Computed values

Crystal  Space group  System  Method  Computed smallest direct gap [eV]  measured
Pb2SnS3  Amm2  -  HSE06  1.246  -
Bi2Te3 (bismuth telluride)  -  2D sheet  PBE0@PBE  2.171  -
BaF2  P4/nmm  -1% uniaxial strain along [110]  DD-r²SCANH+SOC  11.24  unstrained BaF2 (Fm-3m): smallest direct gap 11.0 eV (far-UV reflectance)
LiAgSO4  I-4  -  HSE06  5.172  -